Relaxed structures from a DFT study of B on Nb's site in LiNbO3 (R3c)

They can include metastable forms and reference structures, such as a clean host or a free molecule. Learned potentials proposed many of the starting structures, and made any amorphous part.

A periodic cell (1 B, 16 Li, 15 Nb and 48 O atoms, charge +1, net moment 1 μB), relaxed in DD-RSH-CAM with forces of up to 0.23 eV/Å left:
80
Lattice="-5.1376 -8.8986 0 -10.2753 0 0 -5.1376 -2.9662 -9.2559" pbc="T T T"
Li -17.947 -7.407 -9.251
Li -20.401 -11.766 -9.163
Li -12.793 -7.383 -9.229
Nb -17.945 -10.321 -8.593
Nb -10.247 -5.958 -8.562
Nb -12.775 -10.442 -8.459
Nb -15.448 -5.927 -8.518
O -9.288 -10.432 -7.946
O -17.298 -8.822 -7.665
O -9.254 -7.249 -7.683
O -11.886 -6.226 -7.674
O -6.782 -6.202 -7.689
O -11.854 -2.782 -7.663
O -14.423 -10.635 -7.638
O -12.186 -8.936 -7.581
O -14.381 -7.146 -7.619
O -9.721 -4.441 -7.643
O -6.699 -2.9 -7.499
O -15.07 -4.333 -7.432
Li -10.178 -8.954 -7.098
Li -12.822 -4.48 -7.043
Li -15.383 -8.862 -6.939
Li -7.926 -4.58 -6.861
B -5.771 -3.605 -6.621
Nb -10.364 -2.917 -6.251
Nb -7.697 -7.468 -6.232
Nb -12.794 -7.4 -6.205
O -4.981 -2.492 -5.777
O -6.349 -4.362 -5.574
O -16.035 -10.3 -5.354
O -8.727 -8.778 -5.368
O -13.849 -8.688 -5.359
O -8.388 -5.976 -5.363
O -11.507 -4.147 -5.362
O -10.909 -10.498 -5.324
O -11.197 -7.679 -5.295
O -16.369 -7.634 -5.324
O -13.406 -5.859 -5.34
O -8.798 -3.255 -5.319
Li -5.14 -5.825 -4.736
Li -10.166 -5.932 -4.617
Li -7.844 -1.564 -4.602
Li -7.577 -10.178 -4.468
Nb -7.657 -4.471 -3.989
Nb -15.355 -8.864 -3.909
Nb -10.171 -8.842 -3.86
Nb -12.72 -4.581 -3.805
O -11.81 -9.17 -3.072
O -6.637 -5.73 -3.078
O -4.173 -4.637 -3.145
O -7.098 -2.95 -3.093
O -9.218 -1.288 -3.061
O -4.048 -1.306 -3.055
O -6.711 -9.141 -3.028
O -14.749 -7.374 -3.027
O -9.532 -7.397 -2.96
O -11.752 -5.832 -2.979
O -9.285 -4.739 -3.041
O -12.207 -2.965 -3.036
Li -10.213 -2.966 -2.364
Li -5.099 -2.97 -2.384
Li -12.776 -7.465 -2.265
Li -7.573 -7.43 -2.275
Nb -5.093 -5.931 -1.615
Nb -7.665 -1.488 -1.615
Nb -2.521 -1.495 -1.576
Nb -10.124 -5.914 -1.526
O -13.354 -8.83 -0.796
O -13.692 -6.085 -0.846
O -5.716 -4.413 -0.751
O -8.245 -8.873 -0.678
O -11.16 -7.212 -0.737
O -6.096 -7.207 -0.698
O -10.804 -4.393 -0.683
O -3.537 -2.772 -0.701
O -11.179 -1.719 -0.701
O -6.044 -1.743 -0.746
O -8.553 -6.159 -0.602
O -8.685 -2.691 -0.634
Li -5.107 -0.016 -0.009

A periodic cell (1 B, 16 Li, 15 Nb and 48 O atoms), relaxed in DD-RSH-CAM with forces of up to 0.19 eV/Å left:
80
Lattice="-5.1376 -8.8986 0 -10.2753 0 0 -5.1376 -2.9662 -9.2559" pbc="T T T"
Li -12.82 -7.395 -9.204
Li -20.393 -11.732 -9.11
Nb -17.92 -10.308 -8.623
Nb -10.244 -5.969 -8.555
Nb -12.765 -10.439 -8.466
Nb -15.436 -5.873 -8.48
O -9.267 -10.423 -8.005
O -14.424 -10.644 -7.653
O -17.286 -8.808 -7.684
O -9.241 -7.231 -7.686
O -11.894 -6.212 -7.672
O -6.782 -6.192 -7.705
O -11.834 -2.77 -7.699
O -12.224 -8.906 -7.608
O -14.391 -7.137 -7.622
O -9.722 -4.442 -7.643
O -6.666 -2.834 -7.471
O -15.072 -4.319 -7.395
Li -12.822 -4.434 -7.009
Li -10.248 -9.294 -6.855
Li -15.382 -8.832 -6.934
Li -7.889 -4.568 -6.858
B -5.709 -3.49 -6.518
Nb -10.361 -2.91 -6.264
Nb -7.704 -7.477 -6.24
Nb -12.787 -7.388 -6.21
O -4.91 -2.513 -5.773
O -6.387 -4.332 -5.559
O -16.032 -10.282 -5.375
O -8.697 -8.775 -5.357
O -13.852 -8.678 -5.366
O -8.379 -5.975 -5.371
O -11.577 -4.086 -5.399
O -10.9 -10.365 -5.313
O -11.217 -7.65 -5.286
O -16.366 -7.627 -5.339
O -13.427 -5.847 -5.348
O -8.81 -3.252 -5.324
Li -5.142 -5.817 -4.74
Li -7.654 -1.589 -4.653
Li -7.585 -10.176 -4.488
Li -10.099 -6.083 -4.506
Nb -7.643 -4.471 -4.004
Nb -15.341 -8.879 -3.917
Nb -10.22 -8.939 -3.893
Nb -12.737 -4.567 -3.83
O -6.638 -5.737 -3.086
O -9.292 -4.753 -3.062
O -4.185 -4.641 -3.149
O -7.112 -2.958 -3.074
O -9.233 -1.299 -3.052
O -11.849 -9.16 -3.046
O -6.714 -9.155 -3.043
O -14.755 -7.38 -3.031
O -9.579 -7.421 -3.016
O -11.767 -5.814 -3.003
O -12.214 -2.964 -3.03
O -4.064 -1.323 -3.031
Li -5.11 -2.989 -2.417
Li -12.767 -7.463 -2.271
Li -7.618 -7.449 -2.316
Li -10.217 -2.993 -2.313
Nb -10.128 -5.916 -1.557
Nb -5.1 -5.936 -1.621
Nb -7.67 -1.489 -1.606
Nb -2.516 -1.494 -1.578
O -13.69 -6.073 -0.875
O -13.378 -8.835 -0.798
O -11.18 -7.225 -0.78
O -5.72 -4.414 -0.757
O -8.239 -8.877 -0.68
O -6.095 -7.213 -0.694
O -10.79 -4.405 -0.701
O -3.536 -2.768 -0.702
O -11.178 -1.722 -0.699
O -6.054 -1.737 -0.742
O -8.563 -6.177 -0.631
O -8.701 -2.693 -0.625
Li -12.779 -4.426 -0.008
Li -5.109 -0.011 -0.017

A periodic cell (1 B, 16 Li, 15 Nb and 48 O atoms, charge -1, net moment 1 μB), relaxed in DD-RSH-CAM with forces of up to 0.19 eV/Å left:
80
Lattice="-5.1376 -8.8986 0 -10.2753 0 0 -5.1376 -2.9662 -9.2559" pbc="T T T"
Li -5.155 -2.942 -8.78
Nb -12.864 -10.413 -8.556
Nb -17.999 -10.34 -8.572
Nb -15.376 -5.911 -8.559
Nb -10.286 -5.909 -8.547
O -9.308 -10.434 -7.84
O -14.684 -4.486 -7.827
O -6.846 -2.829 -7.814
O -14.533 -10.596 -7.68
O -12.22 -8.89 -7.653
O -17.331 -8.808 -7.679
O -14.387 -7.262 -7.675
O -9.248 -7.2 -7.679
O -11.881 -6.207 -7.669
O -9.705 -4.4 -7.67
O -6.739 -6.141 -7.626
O -11.866 -2.755 -7.647
Li -10.259 -8.943 -7.08
Li -15.418 -8.898 -7.008
Li -7.469 -4.366 -6.905
Li -13.018 -4.28 -6.903
Nb -12.867 -7.457 -6.27
Nb -7.689 -7.399 -6.291
Nb -10.299 -2.933 -6.275
O -16.049 -10.34 -5.351
O -13.878 -8.73 -5.359
O -8.751 -8.709 -5.394
O -11.226 -7.774 -5.371
O -8.252 -5.859 -5.369
O -11.356 -4.209 -5.373
O -8.672 -3.193 -5.367
O -5.518 -1.854 -5.374
O -16.375 -7.648 -5.347
O -13.425 -5.946 -5.348
O -13.981 -3.252 -5.267
B -5.053 -3.193 -5.312
O -5.964 -4.172 -5.226
Li -10.289 -5.854 -4.667
Li -2.643 -1.523 -4.69
Li -15.384 -5.913 -4.647
Li -7.948 -1.483 -4.51
Nb -15.45 -8.872 -3.929
Nb -10.215 -8.815 -3.913
Nb -12.838 -4.464 -3.918
Nb -7.707 -4.44 -3.932
O -11.865 -9.171 -3.116
O -14.816 -7.369 -3.061
O -9.611 -7.358 -3.054
O -11.807 -5.762 -3.089
O -9.329 -4.661 -3.078
O -12.244 -2.938 -3.055
O -7.102 -2.904 -3.072
O -9.273 -1.275 -3.066
O -4.119 -1.284 -3.08
O -6.774 -9.116 -3.04
O -6.706 -5.716 -3.038
O -4.179 -4.696 -3.032
Li -12.832 -7.414 -2.327
Li -7.673 -7.38 -2.269
Li -5.131 -2.954 -2.258
Li -10.285 -2.94 -2.33
Nb -10.279 -5.892 -1.601
Nb -5.133 -5.931 -1.605
Nb -7.713 -1.477 -1.621
Nb -2.579 -1.46 -1.611
O -13.39 -8.839 -0.779
O -8.379 -8.833 -0.8
O -11.25 -7.222 -0.782
O -13.749 -6.119 -0.8
O -8.658 -6.108 -0.764
O -10.93 -4.403 -0.767
O -8.714 -2.805 -0.804
O -6.178 -7.185 -0.748
O -5.741 -4.406 -0.735
O -3.603 -2.755 -0.746
O -11.26 -1.742 -0.74
O -6.092 -1.723 -0.735
Li -10.312 -8.87 -0.028
Li -7.688 -4.474 -0.033
Li -2.569 -4.409 -0.045

A periodic cell (1 B, 16 Li, 15 Nb and 48 O atoms, charge +2), relaxed in DD-RSH-CAM with forces of up to 0.29 eV/Å left:
80
Lattice="-5.1376 -8.8986 0 -10.2753 0 0 -5.1376 -2.9662 -9.2559" pbc="T T T"
Li -7.816 -7.397 -9.223
Li -12.842 -7.308 -9.214
Li -10.221 -2.967 -9.214
Nb -17.948 -10.378 -8.61
Nb -12.853 -10.317 -8.595
Nb -15.461 -5.875 -8.58
Nb -10.3 -5.882 -8.545
O -9.449 -10.71 -7.768
O -14.911 -4.162 -7.809
O -14.4 -10.663 -7.66
O -17.467 -8.871 -7.661
O -12.223 -8.87 -7.657
O -9.233 -7.173 -7.667
O -14.386 -7.046 -7.651
O -9.734 -4.374 -7.656
B -5.15 -2.889 -7.706
O -6.511 -2.721 -7.718
O -11.871 -6.214 -7.636
O -6.741 -6.111 -7.632
O -11.886 -2.739 -7.643
Li -10.229 -8.857 -7.139
Li -15.438 -8.901 -6.855
Li -7.377 -4.276 -6.799
Li -13.152 -4.216 -6.816
Nb -12.831 -7.403 -6.222
Nb -7.755 -7.386 -6.245
Nb -10.283 -2.98 -6.223
O -16.014 -10.335 -5.394
O -13.889 -8.7 -5.409
O -8.799 -8.704 -5.37
O -16.39 -7.663 -5.396
O -11.212 -7.778 -5.338
O -13.4 -5.952 -5.257
O -8.25 -5.858 -5.313
O -11.387 -4.189 -5.317
O -8.658 -3.229 -5.335
O -5.937 -4.282 -5.214
O -14.032 -3.365 -5.237
O -5.145 -3.116 -5.103
Li -15.331 -5.928 -4.629
Li -10.284 -5.741 -4.593
Li -2.736 -1.535 -4.647
Li -7.968 -1.495 -4.531
Nb -15.461 -8.858 -3.976
Nb -7.712 -4.446 -3.864
Nb -10.194 -8.712 -3.844
Nb -12.852 -4.474 -3.839
O -11.839 -9.16 -3.124
O -7.106 -2.889 -3.06
O -4.105 -1.254 -3.104
O -6.746 -9.105 -3.013
O -14.839 -7.392 -3.024
O -11.795 -5.757 -2.969
O -6.732 -5.723 -2.983
O -9.345 -4.657 -2.984
O -4.199 -4.707 -2.972
O -12.267 -2.923 -3.042
O -9.282 -1.232 -3.045
O -9.592 -7.303 -2.929
Li -5.13 -2.912 -2.517
Li -12.901 -7.448 -2.365
Li -10.312 -2.837 -2.361
Li -7.609 -7.39 -2.284
Nb -5.161 -5.864 -1.578
Nb -7.671 -1.48 -1.627
Nb -2.632 -1.477 -1.614
Nb -10.292 -5.844 -1.541
Li -15.42 -8.885 -1.089
O -13.42 -8.799 -0.841
O -6.187 -7.231 -0.789
O -11.234 -1.703 -0.81
O -8.337 -8.854 -0.72
O -11.28 -7.18 -0.663
O -13.832 -6.142 -0.688
O -5.798 -4.401 -0.678
O -3.605 -2.769 -0.73
O -8.717 -2.708 -0.729
O -6.076 -1.692 -0.714
O -8.67 -6.114 -0.64
O -10.911 -4.355 -0.648

A periodic cell (16 Li, 16 Nb and 48 O atoms), relaxed in DD-RSH-CAM with forces of up to 0.19 eV/Å left:
80
Lattice="-5.1376 -8.8986 0 -10.2753 0 0 -5.1376 -2.9662 -9.2559" pbc="T T T"
Li -7.711 -7.405 -9.25
Li -5.137 -2.965 -9.254
Li -12.831 -7.413 -9.249
Li -10.281 -2.972 -9.248
Nb -17.985 -10.379 -8.542
Nb -12.841 -10.385 -8.541
Nb -15.408 -5.928 -8.541
Nb -10.273 -5.931 -8.544
O -14.464 -10.619 -7.67
O -9.331 -10.617 -7.669
O -17.371 -8.867 -7.666
O -12.233 -8.872 -7.665
O -14.405 -7.221 -7.666
O -9.254 -7.216 -7.671
O -11.896 -6.185 -7.676
O -6.754 -6.166 -7.668
O -14.798 -4.413 -7.665
O -9.675 -4.41 -7.671
O -11.84 -2.77 -7.666
O -6.697 -2.777 -7.665
Li -15.411 -8.901 -6.963
Li -10.295 -8.908 -6.926
Li -7.687 -4.466 -6.926
Li -12.839 -4.428 -6.925
Nb -12.85 -7.414 -6.23
Nb -7.707 -7.418 -6.23
Nb -10.275 -2.962 -6.23
Nb -5.139 -2.965 -6.229
O -16.027 -10.345 -5.353
O -10.888 -10.346 -5.357
O -13.858 -8.709 -5.354
O -8.722 -8.703 -5.356
O -11.229 -7.655 -5.353
O -13.453 -5.897 -5.356
O -8.31 -5.894 -5.361
O -11.296 -4.252 -5.362
O -6.15 -4.257 -5.357
O -16.363 -7.648 -5.346
O -13.795 -3.197 -5.349
O -8.66 -3.201 -5.349
Li -17.978 -10.384 -4.648
Li -12.841 -10.376 -4.648
Li -15.417 -5.93 -4.647
Li -10.279 -5.932 -4.557
Nb -15.411 -8.897 -3.916
Nb -10.275 -8.898 -3.914
Nb -12.842 -4.447 -3.915
Nb -7.705 -4.449 -3.915
O -11.896 -9.138 -3.038
O -6.756 -9.141 -3.039
O -14.806 -7.383 -3.035
O -9.672 -7.373 -3.042
O -11.822 -5.737 -3.044
O -6.696 -5.738 -3.035
O -9.331 -4.697 -3.045
O -4.185 -4.697 -3.042
O -12.235 -2.932 -3.034
O -7.106 -2.932 -3.038
O -9.264 -1.286 -3.035
O -4.123 -1.282 -3.038
Li -12.843 -7.418 -2.288
Li -7.703 -7.415 -2.289
Li -10.273 -2.965 -2.289
Li -5.135 -2.967 -2.256
Nb -10.277 -5.931 -1.588
Nb -5.136 -5.933 -1.605
Nb -7.712 -1.483 -1.605
Nb -2.57 -1.477 -1.604
O -13.452 -8.861 -0.727
O -8.311 -8.859 -0.727
O -11.292 -7.224 -0.725
O -6.156 -7.22 -0.728
O -13.795 -6.174 -0.721
O -8.655 -6.167 -0.717
O -10.887 -4.41 -0.724
O -5.74 -4.41 -0.733
O -8.729 -2.769 -0.728
O -3.592 -2.768 -0.734
O -11.228 -1.72 -0.719
O -6.09 -1.726 -0.726

A periodic cell (1 B, 16 Li, 15 Nb and 48 O atoms, charge +4), relaxed in HSE06 with forces of up to 0.21 eV/Å left:
80
Lattice="-5.1376 -8.8986 0 -10.2753 0 0 -5.1376 -2.9662 -9.2559" pbc="T T T"
Li -7.767 -7.445 -9.223
Li -12.808 -7.322 -9.221
Li -10.185 -3.016 -9.22
Nb -17.935 -10.413 -8.568
Nb -12.789 -10.336 -8.553
Nb -15.441 -5.93 -8.567
Nb -10.249 -5.926 -8.547
O -14.81 -4.223 -7.756
B -5.1 -2.968 -7.756
O -9.435 -10.75 -7.72
O -6.472 -2.832 -7.741
O -14.352 -10.674 -7.619
O -17.426 -8.902 -7.625
O -12.145 -8.901 -7.581
O -9.232 -7.213 -7.635
O -14.378 -7.12 -7.623
O -11.873 -6.189 -7.636
O -6.736 -6.085 -7.59
O -9.661 -4.411 -7.628
O -11.88 -2.81 -7.598
Li -10.168 -8.901 -7.116
Li -12.853 -4.519 -7.133
Li -7.73 -4.379 -7.105
Li -15.382 -8.886 -6.91
Nb -12.807 -7.399 -6.207
Nb -7.699 -7.404 -6.216
Nb -10.29 -2.972 -6.212
O -16.026 -10.33 -5.368
O -13.837 -8.708 -5.373
O -16.337 -7.624 -5.362
O -8.758 -8.72 -5.338
O -11.187 -7.67 -5.286
O -8.288 -5.862 -5.299
O -13.413 -5.824 -5.327
O -11.337 -4.257 -5.307
O -8.655 -3.254 -5.303
O -5.837 -4.068 -5.203
O -5.909 -1.936 -5.151
Li -10.259 -5.928 -5.104
O -5.202 -2.975 -5.137
Li -7.61 -10.199 -4.484
Li -15.264 -6.017 -4.524
Li -7.914 -1.545 -4.512
Nb -15.389 -8.876 -3.967
Nb -10.161 -8.728 -3.806
Nb -12.694 -4.626 -3.785
Nb -7.902 -4.476 -3.801
O -11.82 -9.155 -3.09
O -6.691 -5.69 -3.087
O -4.164 -4.68 -3.068
O -12.251 -2.958 -3.118
O -7.093 -2.929 -3.068
O -4.082 -1.302 -3.084
O -6.713 -9.124 -3.015
O -14.785 -7.381 -3.022
O -9.259 -1.255 -3.015
O -9.526 -7.331 -2.861
O -11.812 -5.89 -2.851
O -9.436 -4.622 -2.859
Li -12.879 -7.539 -2.32
Li -7.553 -7.413 -2.314
Li -5.101 -2.969 -2.258
Li -10.324 -2.844 -2.334
Nb -5.11 -5.87 -1.605
Nb -7.641 -1.512 -1.605
Nb -2.606 -1.502 -1.606
Nb -10.248 -5.937 -1.43
Li -15.397 -8.905 -1.131
O -13.413 -8.834 -0.802
O -6.155 -7.215 -0.798
O -11.195 -1.755 -0.807
O -8.289 -8.89 -0.683
O -13.8 -6.156 -0.671
O -5.77 -4.383 -0.717
O -8.676 -2.754 -0.686
O -3.569 -2.825 -0.719
O -6.021 -1.695 -0.708
O -11.222 -7.281 -0.576
O -8.603 -6.106 -0.57
O -10.93 -4.431 -0.576

A periodic cell (1 B, 16 Li, 15 Nb and 48 O atoms, charge -2), relaxed in HSE06 with forces of up to 0.15 eV/Å left:
80
Lattice="-5.1376 -8.8986 0 -10.2753 0 0 -5.1376 -2.9662 -9.2559" pbc="T T T"
Li -5.139 -2.969 -8.773
Nb -12.869 -10.421 -8.572
Nb -18.008 -10.337 -8.575
Nb -15.36 -5.934 -8.576
Nb -10.273 -5.929 -8.557
O -9.322 -10.479 -7.822
O -14.687 -4.488 -7.821
O -6.817 -2.834 -7.823
O -14.55 -10.595 -7.702
O -17.312 -8.802 -7.699
O -14.381 -7.304 -7.698
O -9.202 -7.177 -7.694
O -11.887 -6.251 -7.7
O -6.716 -6.126 -7.651
O -9.734 -4.382 -7.694
O -11.888 -2.755 -7.652
O -12.218 -8.921 -7.648
Li -15.413 -8.9 -6.979
Li -10.458 -9.402 -6.806
Li -7.178 -4.363 -6.81
Li -13.178 -4.045 -6.807
Nb -12.854 -7.425 -6.279
Nb -7.694 -7.416 -6.28
Nb -10.284 -2.949 -6.277
O -16.065 -10.331 -5.375
O -13.85 -8.747 -5.374
O -8.694 -8.71 -5.369
O -11.223 -7.742 -5.373
O -16.334 -7.622 -5.367
O -13.477 -5.916 -5.372
O -8.233 -5.841 -5.384
O -11.378 -4.211 -5.385
O -8.666 -3.172 -5.363
B -5.139 -2.966 -5.255
O -5.989 -4.064 -5.232
O -3.761 -3.154 -5.233
O -5.664 -1.681 -5.234
Li -5.123 -5.833 -4.68
Li -7.631 -1.54 -4.681
Li -2.655 -1.514 -4.683
Li -10.28 -5.931 -4.592
Nb -15.411 -8.895 -3.952
Nb -10.265 -8.921 -3.941
Nb -12.868 -4.44 -3.94
Nb -7.692 -4.429 -3.941
O -11.904 -9.129 -3.066
O -6.768 -9.113 -3.059
O -14.776 -7.384 -3.057
O -9.635 -7.371 -3.104
O -11.839 -5.766 -3.107
O -6.698 -5.747 -3.066
O -9.35 -4.662 -3.106
O -12.225 -2.928 -3.064
O -9.283 -1.308 -3.056
O -4.209 -4.686 -3.044
O -7.087 -2.915 -3.04
O -4.121 -1.304 -3.038
Li -12.831 -7.419 -2.317
Li -7.706 -7.402 -2.317
Li -10.283 -2.973 -2.318
Li -5.136 -2.966 -2.221
Nb -5.133 -5.951 -1.621
Nb -10.277 -5.931 -1.637
Nb -7.729 -1.478 -1.623
Nb -2.556 -1.463 -1.62
O -13.44 -8.844 -0.766
O -8.393 -8.84 -0.806
O -11.257 -7.26 -0.798
O -6.175 -7.218 -0.77
O -13.738 -6.111 -0.803
O -8.64 -6.118 -0.79
O -10.935 -4.422 -0.795
O -5.753 -4.41 -0.757
O -8.703 -2.846 -0.809
O -3.583 -2.779 -0.756
O -11.219 -1.736 -0.76
O -6.085 -1.713 -0.749
Li -7.669 -4.48 -0.009
Li -2.557 -4.403 -0.01
Li -5.185 -0.009 -0.007

A periodic cell (1 B, 16 Li, 15 Nb and 48 O atoms, charge +2, net moment 2 μB), relaxed in HSE06 with forces of up to 0.26 eV/Å left:
80
Lattice="-5.1376 -8.8986 0 -10.2753 0 0 -5.1376 -2.9662 -9.2559" pbc="T T T"
Li -12.813 -7.342 -9.228
Li -10.197 -3.038 -9.224
Nb -15.46 -6.028 -8.684
Nb -12.787 -10.313 -8.557
Nb -17.933 -10.426 -8.547
Nb -10.231 -5.957 -8.528
O -14.853 -4.251 -7.847
B -5.111 -2.996 -7.781
O -6.481 -2.815 -7.777
O -9.419 -10.789 -7.722
O -11.905 -6.144 -7.677
O -6.761 -6.118 -7.669
O -14.346 -10.652 -7.622
O -17.419 -8.917 -7.612
O -12.178 -8.843 -7.605
O -9.259 -7.234 -7.607
O -14.392 -7.131 -7.644
O -9.639 -4.403 -7.636
O -11.867 -2.819 -7.57
Li -12.955 -4.52 -7.232
Li -7.678 -4.393 -7.109
Li -15.36 -8.883 -6.952
Li -10.246 -9.129 -6.889
Nb -7.677 -7.367 -6.209
Nb -12.781 -7.328 -6.213
Nb -10.245 -3.02 -6.198
O -15.987 -10.347 -5.363
O -13.81 -8.646 -5.355
O -16.303 -7.618 -5.365
O -13.464 -5.717 -5.378
O -10.988 -10.043 -5.279
O -8.669 -8.618 -5.272
O -11.224 -7.436 -5.257
O -8.208 -5.793 -5.307
O -5.764 -4.229 -5.318
O -4.921 -3.391 -5.252
O -8.565 -3.219 -5.334
O -11.243 -4.267 -5.248
Li -12.789 -10.384 -4.718
Li -10.138 -5.991 -4.625
Li -7.598 -10.168 -4.492
Li -15.291 -6.116 -4.5
Nb -10.36 -8.988 -4.001
Nb -15.352 -8.915 -3.977
Nb -12.737 -4.617 -3.809
Nb -7.847 -4.427 -3.794
O -12.3 -2.935 -3.172
O -6.695 -5.692 -3.058
O -7.034 -2.905 -3.061
O -6.702 -9.117 -3.029
O -14.782 -7.406 -2.997
O -9.613 -7.243 -2.957
O -4.182 -4.702 -3.034
O -9.269 -1.282 -3.002
O -4.101 -1.313 -3.049
O -11.899 -9.059 -2.927
O -9.414 -4.591 -2.919
O -11.872 -5.848 -2.846
Li -7.63 -7.428 -2.436
Li -10.363 -2.901 -2.35
Li -12.89 -7.511 -2.262
Li -5.101 -2.978 -2.33
Nb -10.193 -6.102 -1.572
Nb -5.11 -5.893 -1.586
Nb -7.625 -1.484 -1.599
Nb -2.648 -1.477 -1.622
Li -15.413 -8.94 -1.17
O -11.219 -1.761 -0.87
O -6.142 -7.236 -0.789
O -13.452 -8.853 -0.741
O -8.316 -8.875 -0.689
O -13.786 -6.165 -0.67
O -10.892 -4.445 -0.669
O -5.762 -4.397 -0.693
O -8.669 -2.77 -0.707
O -3.568 -2.825 -0.706
O -6.029 -1.696 -0.684
O -11.223 -7.296 -0.57
O -8.58 -6.121 -0.611
Li -12.834 -4.491 -0.012

A periodic cell (1 B, 16 Li, 15 Nb and 48 O atoms, charge +4), relaxed in DD-RSH-CAM with forces of up to 0.29 eV/Å left:
80
Lattice="-5.1376 -8.8986 0 -10.2753 0 0 -5.1376 -2.9662 -9.2559" pbc="T T T"
Li -7.776 -7.438 -9.228
Li -12.802 -7.319 -9.228
Li -10.194 -3.02 -9.227
Nb -17.936 -10.411 -8.57
Nb -12.793 -10.335 -8.557
Nb -15.441 -5.927 -8.565
Nb -10.254 -5.924 -8.549
O -9.438 -10.757 -7.764
O -14.83 -4.211 -7.784
B -5.105 -2.96 -7.785
O -6.465 -2.814 -7.762
O -14.33 -10.698 -7.611
O -17.465 -8.908 -7.619
O -12.165 -8.899 -7.584
O -9.219 -7.188 -7.638
O -14.369 -7.087 -7.616
O -11.863 -6.202 -7.639
O -6.724 -6.094 -7.582
O -9.687 -4.408 -7.633
O -11.869 -2.784 -7.596
Li -10.165 -8.879 -7.135
Li -12.844 -4.52 -7.142
Li -7.749 -4.379 -7.117
Li -15.384 -8.889 -6.92
Nb -12.797 -7.397 -6.211
Nb -7.705 -7.391 -6.213
Nb -10.291 -2.982 -6.212
O -15.997 -10.344 -5.36
O -13.842 -8.68 -5.367
O -16.359 -7.65 -5.352
O -8.769 -8.678 -5.328
O -11.194 -7.677 -5.278
O -8.277 -5.861 -5.289
O -13.382 -5.838 -5.316
O -11.344 -4.245 -5.298
O -8.671 -3.278 -5.298
O -5.821 -4.084 -5.225
O -5.148 -3.021 -5.161
O -5.853 -1.972 -5.152
Li -10.258 -5.93 -4.992
Li -7.586 -10.178 -4.477
Li -15.261 -6.062 -4.521
Li -7.922 -1.542 -4.516
Nb -15.386 -8.881 -3.971
Nb -10.157 -8.721 -3.798
Nb -12.703 -4.629 -3.78
Nb -7.909 -4.47 -3.789
O -11.804 -9.169 -3.088
O -6.699 -5.671 -3.078
O -4.162 -4.709 -3.077
O -12.275 -2.968 -3.105
O -7.124 -2.934 -3.059
O -4.068 -1.269 -3.077
O -6.694 -9.141 -3.01
O -14.803 -7.397 -3.011
O -9.25 -1.243 -3.014
O -9.545 -7.319 -2.858
O -9.44 -4.63 -2.855
O -11.807 -5.871 -2.846
Li -12.88 -7.543 -2.328
Li -7.551 -7.417 -2.322
Li -5.1 -2.97 -2.262
Li -10.331 -2.834 -2.341
Nb -5.111 -5.876 -1.602
Nb -7.648 -1.516 -1.601
Nb -2.606 -1.495 -1.601
Nb -10.25 -5.931 -1.427
Li -15.399 -8.906 -1.164
O -13.398 -8.833 -0.813
O -6.168 -7.203 -0.812
O -11.202 -1.768 -0.816
O -8.278 -8.888 -0.684
O -13.807 -6.162 -0.678
O -5.745 -4.39 -0.709
O -3.575 -2.799 -0.712
O -8.687 -2.741 -0.687
O -6.039 -1.715 -0.706
O -11.231 -7.258 -0.574
O -8.622 -6.119 -0.565
O -10.915 -4.434 -0.56

A periodic cell (1 B, 16 Li, 15 Nb and 48 O atoms, charge -2), relaxed in DD-RSH-CAM:
80
Lattice="-5.1376 -8.8986 0 -10.2753 0 0 -5.1376 -2.9662 -9.2559" pbc="T T T"
Li -5.138 -2.969 -8.703
Nb -12.876 -10.422 -8.579
Nb -18.003 -10.331 -8.582
Nb -15.358 -5.941 -8.581
Nb -10.273 -5.928 -8.558
O -9.302 -10.482 -7.825
O -14.7 -4.503 -7.825
O -6.823 -2.816 -7.826
O -14.543 -10.607 -7.706
O -17.326 -8.8 -7.704
O -14.373 -7.293 -7.703
O -9.191 -7.15 -7.696
O -11.872 -6.272 -7.701
O -9.763 -4.384 -7.696
O -12.239 -8.928 -7.645
O -6.7 -6.141 -7.648
O -11.883 -2.733 -7.649
Li -15.414 -8.9 -6.998
Li -10.44 -9.387 -6.803
Li -7.201 -4.355 -6.807
Li -13.169 -4.075 -6.808
Nb -12.853 -7.431 -6.282
Nb -7.69 -7.413 -6.284
Nb -10.288 -2.948 -6.282
O -16.034 -10.335 -5.373
O -13.863 -8.719 -5.373
O -8.707 -8.69 -5.376
O -11.24 -7.769 -5.378
O -16.352 -7.648 -5.366
O -13.453 -5.916 -5.379
O -8.201 -5.843 -5.387
O -11.392 -4.183 -5.389
O -8.677 -3.192 -5.371
O -6.006 -4.04 -5.212
O -3.773 -3.182 -5.212
B -5.138 -2.966 -5.236
O -5.635 -1.677 -5.214
Li -5.114 -5.818 -4.693
Li -7.622 -1.554 -4.694
Li -2.673 -1.514 -4.696
Li -10.281 -5.931 -4.566
Nb -15.412 -8.895 -3.95
Nb -10.266 -8.92 -3.941
Nb -12.867 -4.44 -3.942
Nb -7.692 -4.429 -3.942
O -11.888 -9.146 -3.065
O -6.753 -9.136 -3.056
O -14.804 -7.387 -3.053
O -9.657 -7.372 -3.108
O -11.828 -5.745 -3.111
O -6.691 -5.723 -3.064
O -9.338 -4.681 -3.109
O -12.249 -2.934 -3.062
O -9.271 -1.283 -3.052
O -4.191 -4.707 -3.042
O -7.114 -2.92 -3.037
O -4.112 -1.279 -3.036
Li -12.827 -7.413 -2.318
Li -7.714 -7.4 -2.317
Li -10.28 -2.979 -2.318
Li -5.136 -2.965 -2.205
Nb -10.277 -5.932 -1.645
Nb -5.136 -5.949 -1.624
Nb -7.727 -1.476 -1.626
Nb -2.556 -1.466 -1.623
O -13.399 -8.846 -0.763
O -8.368 -8.84 -0.811
O -11.258 -7.24 -0.801
O -6.194 -7.18 -0.767
O -13.751 -6.133 -0.808
O -8.656 -6.128 -0.794
O -10.918 -4.429 -0.798
O -5.73 -4.41 -0.759
O -8.716 -2.825 -0.813
O -3.595 -2.759 -0.758
O -11.243 -1.77 -0.757
O -6.097 -1.733 -0.751
Li -7.669 -4.48 -0.019
Li -2.557 -4.402 -0.02
Li -5.185 -0.008 -0.018
